{"formula": "GaSb (gallium antimonide)", "case": "structure from r2SCAN with the rVV10 vdW correction", "xc": "QSGW", "calculated band gap Eg [eV]": 1.17, "measured": "band gap = 0.68 eV (sphalerite, 298 K)"}
{"formula": "mullite-type Bi2Fe4O9", "xc": "vdW-DF2", "calculated band gap Eg [eV]": 0.65, "measured": "band gap = 2.1 eV (approximate value)"}
{"formula": "ThOSe (thorium oxyselenide)", "sg": "P4/nmm", "xc": "r2SCANh", "calculated band gap Eg [eV]": 1.76, "measured": "band gap = 1.65 eV (single crystal, single-crystal optical absorption)"}
{"formula": "SnP2S6", "sg": "R3", "case": "structure from r2SCAN with the rVV10 vdW correction", "xc": "r2SCAN0", "calculated band gap Eg [eV]": 3.04, "measured": "band gap = 2.3 eV (layered rhombohedral R3, single crystal, UV-Vis-NIR transmission)"}
{"formula": "huntite-type gadolinium iron borate", "xc": "DFT-PBEsol", "calculated band gap Eg [eV]": 0.93}
{"formula": "Zn3P2S8", "sg": "P-4n2", "case": "single point on the r2SCAN geometry", "xc": "G0W0@HSE06", "calculated band gap Eg [eV]": 4.38, "measured": "band gap = 3.12 eV (optical)"}
{"formula": "Cs2NaBiCl6", "sg": "Fm-3m", "case": "on the r2SCAN+rVV10 structure", "xc": "evGW0", "calculated band gap Eg [eV]": 6.41, "measured": "optical gap = 3.42 eV (UV-vis absorption)"}
{"formula": "α-germanium selenide", "case": "structure from r2SCAN with the rVV10 vdW correction", "xc": "evGW0", "calculated band gap Eg [eV]": 1.57, "measured": "band gap = 1.08 eV (powder, optical reflectance)"}
{"formula": "cadmium ferrite (CdFe2O4)", "xc": "HSEsol", "calculated band gap Eg [eV]": 3.30, "measured": "band gap = 2.3 eV (n-type)"}
{"formula": "Fe3Al2Si4", "sg": "Cmcm", "xc": "BEEF-vdW", "calculated band gap Eg [eV]": 0.00}
{"formula": "cubic rubidium hexabromostannate", "case": "structure from r2SCAN with the rVV10 vdW correction", "xc": "r2SCAN with spin-orbit coupling", "calculated band gap Eg [eV]": 1.49}
{"formula": "Y3Fe5O12", "sg": "Ia-3d", "case": "on the r2SCAN+U structure", "xc": "r2SCANh", "calculated band gap Eg [eV]": 2.78, "measured": "band gap = 2.8 eV"}